Calculations on Sn3La6S2 (space group I4/mmm) with DFT (PBEsol) yield a mean atomic volume of 33 Å^3/atom.

With hybrid DFT (HSE06), we obtain for GaCrCu2O4 (space group P-3m1) (spiral order, spins rotating in 120° steps) a calculated energy band gap of 2.9 eV. In the lab, CuGa0.5Cr0.5O2 (alloy, rhombohedral delafossite, R-3m) shows a band gap of 2.79 eV (film, 300 K, UV-Vis transmittance).

Calculations on magnesium orthosilicate (Mg2SiO4) (space group P-3m1) ((0001) plane strained biaxially by -0.8%) with r²SCANh yield a calculated energy band gap of 6.6 eV. As measured, unstrained Mg2SiO4 (forsterite, Pnma) has a band gap of 8.7 eV (300 K, normal-incidence specular reflectance).

With mBJ, we obtain for Al6As5Sb (space group Pm) a calculated energy band gap of 1.6 eV.

With DFT (PBEsol), we obtain for TiMgN2 (space group I41/amd) a reflectance (589 nm) of 45.77 %, a refractive index n (λ = 589 nm) of 4.068, an imaginary part of the refractive index at 589 nm of 2.079, a refractive index n (λ = 193 nm) of 1.942, an imaginary part of the refractive index at 193 nm of 1.673 and a minimum optical phonon frequency ω_min at the Γ point (imaginary modes negative) of -120.9 cm^-1.

With DFT (r2SCAN), we obtain for Nb3W2C5 (space group R-3m) a density of states within about 0.2 eV of the Fermi energy of 0.393 states/eV per atom.

Calculations on Ru7Ni (space group P-6m2) ((10-10) plane strained biaxially by -1.5%) with WC yield a calculated energy band gap of 0.0 eV.

With DFT (PBEsol), we obtain for Sn3Cu7Ni2 (space group Imm2) a mean atomic volume of 13 Å^3/atom.